With r²SCAN+D3(BJ), we obtain for monoclinic Bi₄SSeTe₄ (Pm) a ρ of 7.501 g/cc, a mean nearest-neighbor separation of 2.972 Å, an a of 7.434 Å, a length of lattice vector b of 4.294 Å, a cell length c of 10.40 Å and an angle β between the conventional lattice vectors a and c of 103.7 degrees.

Calculations on Fr$_{2}$K$_{3}$Cl$_{5}$ (francium potassium chloride) (C2/m, No. 12) with hybrid DFT (HSE06) yield a ρ of 3.222 g/cc, a mean nearest-neighbor separation of 3.179 Å, an a of 16.69 Å, a length of lattice vector b of 4.720 Å, a cell length c of 11.95 Å and an angle β between the conventional lattice vectors a and c of 125.8 degrees.

With DFT (r2SCAN), we obtain for KCdBiCl$_{6}$ (potassium cadmium bismuth chloride) (P312, No. 149) a ρ of 3.356 g/cc, a mean nearest-neighbor separation of 2.711 Å, an a of 6.960 Å, a cell length c of 6.760 Å and a K-site bond length averaged over the 6 nearest neighbours of 3.159 Å.

With DFT (r2SCAN), we obtain for NaGeAs (R3m, No. 160) a ρ of 4.028 g/cc, a mean nearest-neighbor separation of 2.698 Å, an a of 3.779 Å, a cell length c of 17.05 Å and an As-site bond length averaged over the 3 nearest neighbours of 2.509 Å.

Calculations on Ru$_{2}$PtCuAl$_{2}$ intermetallic (C2, No. 5) with DFT (r2SCAN) yield a ρ of 10.42 g/cc, a mean nearest-neighbor separation of 2.570 Å, an a of 8.413 Å, a length of lattice vector b of 4.812 Å, a cell length c of 4.910 Å and an angle β between the conventional lattice vectors a and c of 124.4 degrees.

With DFT (r2SCAN), we obtain for antiperovskite Mg$_{3}$NSb a ρ of 4.240 g/cc, a mean nearest-neighbor separation of 2.350 Å, an a of 4.340 Å and a Sb-site bond length averaged over the 12 nearest neighbours of 3.069 Å.

Calculations on ZrHfPt intermetallic (P4/nmm, No. 129) with DFT (r2SCAN) yield a ρ of 13.13 g/cc, a mean nearest-neighbor separation of 2.874 Å, an a of 3.334 Å, a cell length c of 10.57 Å and a Hf-site bond length averaged over the 14 nearest neighbours of 3.135 Å.

With DFT (PBEsol), we obtain for cubic CeAg₂Cd (Fm3̄m, No. 225) a ρ of 9.119 g/cc, a mean nearest-neighbor separation of 3.025 Å, an a of 6.987 Å and a Cd-site bond length averaged over the 8 nearest neighbours of 3.025 Å.

Calculations on Pb$_{2}$ScNbO$_{6}$ (lead scandium niobium oxide) (P4/mmm, No. 123) with DFT (r2SCAN) yield a ρ of 7.982 g/cc, a mean nearest-neighbor separation of 2.145 Å, an a of 4.062 Å, a cell length c of 8.171 Å and a Sc-site bond length averaged over the 6 nearest neighbours of 2.066 Å.

Calculations on Ti$_{3}$MoWAl intermetallic (I4/mmm, No. 139) with DFT (r2SCAN) yield a ρ of 7.768 g/cc, a mean nearest-neighbor separation of 2.712 Å, an a of 4.565 Å, a cell length c of 18.48 Å, an average distance between Mo and its 14 nearest neighbours of 2.924 Å and an average distance between W and its 14 nearest neighbours of 2.924 Å.

Calculations on Rh$_{3}$Pt$_{6}$ZnCd$_{2}$ intermetallic (C2/m, No. 12) with DFT (r2SCAN) yield a ρ of 16.12 g/cc, a mean nearest-neighbor separation of 2.740 Å, an a of 7.883 Å, a length of lattice vector b of 7.813 Å, a cell length c of 6.242 Å and an angle β between the conventional lattice vectors a and c of 108.6 degrees.

Calculations on TiRuNiAl intermetallic (F$\bar{4}$3m, No. 216) with DFT (r2SCAN) yield a ρ of 7.366 g/cc, a mean nearest-neighbor separation of 2.580 Å, an a of 5.959 Å and a Ru-site bond length averaged over the 8 nearest neighbours of 2.580 Å.

With DFT (PBEsol), we obtain for Pb$_{3}$HgTe$_{4}$ (lead mercury telluride) (Cmmm, No. 65) a ρ of 8.702 g/cc, a mean nearest-neighbor separation of 3.130 Å, an a of 8.911 Å, a length of lattice vector b of 12.69 Å, a cell length c of 4.497 Å and a Hg-site bond length averaged over the 6 nearest neighbours of 3.094 Å.

Calculations on Eu$_{2}$FeH$_{6}$ (europium iron hydride) (Fm$\bar{3}$m, No. 225) (under biaxial strain of +1% in the (001) plane) with DFT (PBEsol) yield a ρ of 6.630 g/cc, a mean nearest-neighbor separation of 1.819 Å, a shortest bond length from Fe to its first coordination sphere of 1.615 Å, a longest Fe–neighbour distance in the first coordination sphere of 1.616 Å and an out-of-plane strain normal to (001) of -0.559 %.

With DFT (PBEsol), we obtain for Ti$_{6}$Nb$_{4}$CoPd intermetallic (I4/mmm, No. 139) a ρ of 7.208 g/cc, a mean nearest-neighbor separation of 2.718 Å, an a of 4.421 Å, a cell length c of 19.43 Å, an average distance between Pd and its 8 nearest neighbours of 2.671 Å and an average distance between Co and its 8 nearest neighbours of 2.671 Å.

Calculations on CdAg$_{2}$SiTe$_{4}$ (I$\bar{4}$2m, No. 121) with DFT (r2SCAN) yield a ρ of 5.698 g/cc, a mean nearest-neighbor separation of 2.642 Å, an a of 6.307 Å, a cell length c of 12.70 Å and a Si-site bond length averaged over the 4 nearest neighbours of 2.542 Å.

With DFT (r2SCAN), we obtain for hexagonal Pd$_{2}$Si a ρ of 9.455 g/cc, a mean nearest-neighbor separation of 2.461 Å, an a of 6.477 Å, a cell length c of 3.493 Å and a Pd-site bond distance averaged over the first neighbor shell of 2.734 Å. Experimentally, Pd2Si (P-62m) has a density of 9.46 g/cm³ (hexagonal, large cell) and a = 6.497 Å (Fe2P type (C22), Pd-rich limit).

With DFT (r2SCAN), we obtain for SnGe (P-6m2) a ρ of 5.466 g/cc, a mean nearest-neighbor separation of 2.628 Å, an a of 4.324 Å, a cell length c of 14.36 Å and a Sn-site bond length averaged over the 4 nearest neighbours of 2.742 Å.

Calculations on Sn$_{3}$PbO$_{6}$ (tin lead oxide) (R3, No. 146) with DFT (PBEsol) yield a ρ of 6.145 g/cc, a mean nearest-neighbor separation of 2.106 Å, an a of 5.469 Å, an average distance between Pb and its 3 nearest neighbours of 2.182 Å and an average distance between Sn and its 3 nearest neighbours of 2.127 Å.

Calculations on V$_{3}$Rh$_{5}$ intermetallic (Amm2, No. 38) with DFT (r2SCAN) yield a ρ of 10.32 g/cc, a mean nearest-neighbor separation of 2.616 Å, an a of 4.291 Å, a length of lattice vector b of 5.395 Å, a cell length c of 9.274 Å and a V-site bond length averaged over the 12 nearest neighbours of 2.666 Å. In experiments on it, a = 4.32, b = 5.42, c = 9.276 Å (on the paper's own axes).

Calculations on KAcPH (P4/nmm) with hybrid DFT (HSE06) yield a ρ of 5.365 g/cc, a mean nearest-neighbor separation of 2.836 Å, an a of 4.430 Å, a cell length c of 9.403 Å and a K-site bond length averaged over the 4 nearest neighbours of 3.133 Å.

With DFT (PBEsol), we obtain for Sn$_{2}$Zn$_{2}$S$_{3}$Se (Cm, No. 8) a ρ of 4.574 g/cc, a mean nearest-neighbor separation of 2.396 Å, an a of 16.10 Å, a length of lattice vector b of 3.838 Å, a cell length c of 6.593 Å and an angle β between the conventional lattice vectors a and c of 104.5 degrees.

Calculations on ZrNi$_{2}$In$_{3}$ intermetallic (P6/mmm, No. 191) with DFT (r2SCAN) yield a ρ of 8.334 g/cc, a mean nearest-neighbor separation of 2.706 Å, an a of 5.575 Å, a cell length c of 4.093 Å and an In-site bond length averaged over the 8 nearest neighbours of 2.696 Å.

With DFT (PBEsol), we obtain for DyRuSi$_{3}$ (dysprosium ruthenium silicide) (I4mm, No. 107) a ρ of 6.955 g/cc, a mean nearest-neighbor separation of 2.449 Å, an a of 4.101 Å, a cell length c of 9.875 Å and a Ru-site bond length averaged over the 5 nearest neighbours of 2.317 Å.

With DFT (r2SCAN), we obtain for TiTaZn$_{2}$ intermetallic (P4/mmm, No. 123) a ρ of 9.606 g/cc, a mean nearest-neighbor separation of 2.781 Å, an a of 2.824 Å, a cell length c of 7.796 Å and a Zn-site bond length averaged over the 12 nearest neighbours of 2.801 Å.

With DFT (r2SCAN), we obtain for AlInN$_{2}$ (aluminum indium nitride) (P$\bar{4}$m2, No. 115) a ρ of 5.511 g/cc, a mean nearest-neighbor separation of 1.975 Å, an average distance between Al and its 4 nearest neighbours of 1.919 Å and an average distance between In and its 4 nearest neighbours of 2.145 Å.

With r²SCAN+rVV10, we obtain for VSi$_{2}$I$_{6}$ (C2/m, No. 12) a ρ of 4.786 g/cc, a mean nearest-neighbor separation of 2.891 Å, an a of 15.37 Å, a length of lattice vector b of 4.129 Å, a cell length c of 9.865 Å and an angle β between the conventional lattice vectors a and c of 105.7 degrees.

Calculations on MoW$_{2}$Co intermetallic (Ama2, No. 40) with DFT (r2SCAN) yield a ρ of 14.81 g/cc, a mean nearest-neighbor separation of 2.514 Å, an a of 4.918 Å, a length of lattice vector b of 6.903 Å, a cell length c of 6.904 Å and an average distance between Mo and its 14 nearest neighbours of 2.845 Å.

With DFT (PBEsol), we obtain for BaAu$_{2}$Sn$_{2}$ intermetallic (P2$_{1}$/m, No. 11) a ρ of 9.998 g/cc, a mean nearest-neighbor separation of 2.888 Å, an a of 4.837 Å, a length of lattice vector b of 4.764 Å, a cell length c of 11.08 Å and an angle β between the conventional lattice vectors a and c of 91.31 degrees.

Calculations on Sr$_{2}$Mn$_{4}$PbGe$_{3}$ (strontium manganese lead germanide) (Amm2, No. 38) with DFT (PBEsol) yield a ρ of 7.077 g/cc, a mean nearest-neighbor separation of 2.594 Å, an a of 5.829 Å, a length of lattice vector b of 5.791 Å, a cell length c of 11.40 Å and a Sr-site bond length averaged over the 16 nearest neighbours of 3.394 Å.

Calculations on MoRu2Co (P4/mmm) with DFT (r2SCAN) yield a ρ of 11.29 g/cc, a mean nearest-neighbor separation of 2.643 Å, an a of 3.760 Å, a cell length c of 3.715 Å and a Mo-site bond length averaged over the 12 nearest neighbours of 2.648 Å.

With DFT (PBEsol), we obtain for PtRuCuAl intermetallic (P4$_{2}$/mmc, No. 131) a ρ of 12.22 g/cc, a mean nearest-neighbor separation of 2.575 Å, an a of 4.205 Å, a cell length c of 5.944 Å and a Ru-site bond length averaged over the 12 nearest neighbours of 2.708 Å.